Computed values

Formula & Symmetry & System & observed & Method & Remark & Result \\
\hline
YGaP2 & P3m1 & - & - & PET-OMat-S (machine-learned potential) & - & lowest optical-branch frequency at the BZ center (negative for an imaginary mode) 23.60 cm^-1 \\
Y4AsO4Cl & P2/m, No. 10 & under uniaxial strain of +1% in the [010] direction & - & MACE-MPA-0+D3(BJ) (machine-learned potential) & - & volume per atom 17.2 Å^3/atom \\
Nb2Mo2O11 & R-3m, No. 166 & cell parameters taken from V2Mo2O11 & - & r²SCAN+D3(BJ)-ATM & - & average electron effective mass 0.65 m0 \\
Hf2TaNbC4 & P2/m, No. 10 & - & - & PET-MAD-S 1.6 (machine-learned potential) & - & volume per atom 11.7 Å^3/atom \\
RhCoPt2 & P4/mmm & - & - & GGA-PBE & - & magnetization M 0.72 μB/atom \\
Ag2In3 & C2/m, No. 12 & at 2 gigapascals & - & r²SCAN & doubtful: the k-mesh, or the interpolation on it, may be too coarse & electronic density of states near the Fermi level (within about 0.2 eV) 0.340 states/eV per atom \\
AuAg3Sn4 & Pmma, No. 51 & - & - & GGA-PBEsol & - & ΔHf -0.06 eV per atom \\
MgPt & P213, No. 198 & - & a = 4.86 Å (B20) & GGA-PBEsol & - & a-axis length 5.028 Å; mass per unit volume 11.47 g/cm^3; average nearest-neighbor distance 2.634 Å \\
δ-NbN & - & at 9 gigapascals & NbN (Fm-3m): bulk modulus 319 GPa (on a polycrystal) & MS2 & - & compression modulus 365 GPa \\
Mn2AlC2 & Cmmm, No. 65 & - & - & GGA-PBEsol & doubtful: it includes the strain energy of another functional's geometry & ΔHf 0.38 eV per atom \\
ScBN2 & Cm & +2.4% biaxial strain in the (100) plane, other dimensions held & - & GGA-PBEsol & - & energy relative to the unstrained structure 15.63 meV per atom; ⟨σ∥⟩ (tension positive) 10.50 GPa \\
LaYAl2O6 & I-42m, No. 121 & at 1.5 gigapascals & - & HSEsol & - & computed band gap 5.09 eV \\
rock salt NaI & - & - & static permittivity 7.28 (298 K) & GGA-PBEsol & - & total (electronic + ionic) dielectric constant 7.2 \\
L12 TaIr3 & Pm-3m, No. 221 & - & - & GGA-PBE & - & lowest optical-branch frequency at the BZ center (negative for an imaginary mode) 121.5 cm^-1 \\
PtCo2Si6 & Immm, No. 71 & - & - & PET-OMat-S (machine-learned potential) & - & ΔHf -0.46 eV per atom \\
rock-salt ScAs & Fm-3m & - & - & PET-OMat-S (machine-learned potential) & - & Voigt–Reuss–Hill shear modulus 50.32 GPa; Young's modulus (Voigt–Reuss–Hill average) 125.6 GPa; C11 187.8 GPa; C12 30.75 GPa; C44 37.07 GPa \\
CaMnO3 & Pnma & spins alternating (010) planes & - & r²SCAN & - & magnetization M 0.00 μB/atom \\
Pb6S5Se & P-3m1, No. 164 & - & - & DFT-LDA & - & Voigt–Reuss–Hill shear modulus 36.08 GPa; Young's modulus (Voigt–Reuss–Hill average) 91.05 GPa; C11 109.5 GPa; C12 31.97 GPa; C13 49.60 GPa; C33 92.13 GPa \\
rock-salt SiC & Fm-3m & - & SiC (24-layer polytype, R3m): volume 10.37 Å³/atom (diffraction) & DFT-LDA & - & volume per atom 8.0 Å^3/atom \\
rock salt LaP & - & -1.5% equibiaxial strain in (001) & - & GGA-PBEsol & - & energy relative to the unstrained structure 8.104 meV per atom; ⟨σ∥⟩ (tension positive) -3.264 GPa \\
gamma-Si3N4 & Fd-3m, No. 227 & - & Si3N4 (amorphous): electron mass 0.5 m_e (film, approximate value) & r²SCAN & - & average electron effective mass 0.38 m0 \\
ordered Ga0.5Al0.5Sb & Cm, No. 8 & under uniaxial strain of +1.2% in the [100] direction & - & GGA-PBEsol & - & computed minimum direct band gap 0.579 eV \\
In6Ga2Se5S3 & P3m1 & - & - & DFT-LDA & doubtful: the gap is so narrow that the bands may be inverted & orientationally averaged effective hole mass (harmonic average) 0.104 m0 \\
FePdAgIn & F-43m, No. 216 & at 4 gigapascals & - & SCAN & - & electronic DOS g(EF) 0.465 states/eV per atom; Fermi-surface average of vF 5.679 10⁵ m/s; spin polarization near the Fermi level -38.15 %; maximum site-projected spin moment 3.184 μB \\